Within PET-OMat-S (machine-learned potential), Cd3HgTe6Zn2 (P3m1, #156) is found to have a volume per atom of 34.1 Å³ per atom.
Within DFT (LDA), Cd2MgSTe2 (P3m1, #156) is found to have a volume per atom of 29.8 Å³ per atom.
LiTe (P-1, #2) was studied in rev-vdW-DF2, where its volume per atom equals 27.3 Å³ per atom.
In the lab, unstrained TaS2 (Fmm2) shows a volume of 35.06 Å³/atom (diffraction). TaS2 (R-3m) (-0.8% uniaxial strain along [1-100]) was studied in HSE06+D3(BJ), where its volume per atom equals 18.3 Å³ per atom.
Within r2SCAN+SOC, InGa3AsSb3 (R3m) is found to have a volume per atom of 28.9 Å³ per atom.
ZrAl2 (P6/mmm) was studied in TM, where its volume per atom equals 17.7 Å³ per atom.
Ca2Ru2Zn (C2/m, #12) was studied in DFT-r2SCAN, where its volume per atom equals 20.6 Å³ per atom.
Within DFT-HSE06, CdGaSbTe (R3m, #160) (under biaxial strain of +1.5% in the (0001) plane) is found to have a volume per atom of 32.6 Å³ per atom.
Within DFT-r2SCAN, CaMnO8Se2 (C2/m, #12) is found to have a volume per atom of 14.1 Å³ per atom.
Within DFT-r2SCAN, Br2Cl4K2S (I4/m, #87) is found to have a volume per atom of 27.6 Å³ per atom.
Zn3ScS4 (Cmmm) was studied in DFT-r2SCAN, where its volume per atom equals 17.0 Å³ per atom.
CoNi3 (R-3m) was studied in r2SCAN+rVV10, where its volume per atom equals 10.4 Å³ per atom.
BeHg2Se5Zn2 (I-4m2, #119) was studied in PET-OMAD-S (machine-learned potential), where its volume per atom equals 23.5 Å³ per atom.
Within DFT (LDA), HfTi3Zn2 (P4mm, #99) is found to have a volume per atom of 16.0 Å³ per atom.
As measured, AuCrS2 (R3m) has a volume of 18.78 Å³/atom (diffraction). Within PET-OMat-S (machine-learned potential), AuCrS2 (R-3m, #166) is found to have a volume per atom of 19.4 Å³ per atom.
BiSc2Se (R-3m, #166) was studied in rev-vdW-DF2, where its volume per atom equals 23.7 Å³ per atom.
In the lab, CdF2 (Fm-3m) shows a volume of 13.03 Å³/atom (diffraction). Within r2SCAN+D4, fluorite CdF2 (Fm-3m) is found to have a volume per atom of 13.1 Å³ per atom.
Within DFT-r2SCAN, Bi2K2PbSn (P3m1, #156) is found to have a volume per atom of 39.4 Å³ per atom.
Within DFT-r2SCAN, Ca2PbSe3SrTe (Pm, #6) is found to have a volume per atom of 29.8 Å³ per atom.
Within DFT-HSE06, CrHfTi2 (Immm, #71) is found to have a volume per atom of 16.9 Å³ per atom.
As measured, PbV3 (Pm-3n) has a volume of 15.04 Å³/atom (diffraction). PbV3 (Cmcm, #63) was studied in DFT-r2SCAN, where its volume per atom equals 16.0 Å³ per atom.
CdF6KSc (P312, #149) was studied in PET-MAD-S 1.6 (machine-learned potential), where its volume per atom equals 17.4 Å³ per atom.
HfP2Sn3Zr4 (Fmmm, #69) was studied in HISS, where its volume per atom equals 24.1 Å³ per atom.
Experiment gives RbH (Fm-3m) a volume of 27.35 Å³/atom (298 K, diffraction). Within SevenNet-l3i5+D3(BJ) (machine-learned potential), rubidium hydride (RbH) (Pm-3m, #221) is found to have a volume per atom of 23.0 Å³ per atom.
Within Stillinger-Weber (force field), SSe3Zn4 (P3m1, #156) (under biaxial strain of -1% in the (0001) plane) is found to have a volume per atom of 21.8 Å³ per atom.
Within AM05, N8Si5Zr (R-3m, #166) is found to have a volume per atom of 9.2 Å³ per atom.
Measurements on SiC (R3m) at ambient pressure find a volume of 10.36 Å³/atom (diffraction). Within DFT-HSE06, silicon carbide (SiC) (Imm2, #44) (under 15 GPa) is found to have a volume per atom of 10.1 Å³ per atom.
Within HSE06+D3(BJ), As4S3O (P1) (+1.5% biaxial strain in the (001) plane) is found to have a volume per atom of 21.2 Å³ per atom.
CoPd8 (I4/mmm) was studied in DFT-PBEsol, where its volume per atom equals 14.2 Å³ per atom.
GePb (Cm, #8) (under 3 GPa) was studied in DFT-r2SCAN, where its volume per atom equals 29.7 Å³ per atom.
MnRh2Ta (P4/mmm, #123) was studied in BEEF-vdW (remark: doubtful), where its volume per atom equals 15.0 Å³ per atom.
Cl6LiNa2Rh (R3, #146) (-0.8% [0001] uniaxial strain) was studied in DFT-r2SCAN, where its volume per atom equals 23.5 Å³ per atom.